FeTi₂Ga₂ (P4/mbm, No. 127) / r2SCAN / net spin moment: 0.24 μB per atom
Fe4Ni5 (I4/m) / PBEsol / net spin moment: 1.49 μB per atom
SrRuO3 (Imma), +2% biaxial strain in the (010) plane, other dimensions held / PBEsol / net spin moment: 0.38 μB per atom [lab value: unstrained SrRuO3 (orthorhombic distorted perovskite (GdFeO3 type), Pnma): saturation moment per atom 0.28 μB (high-field magnetization)]
TaVSi₆C₈ (Pm, No. 6) / r2SCAN / net spin moment: 0.07 μB per atom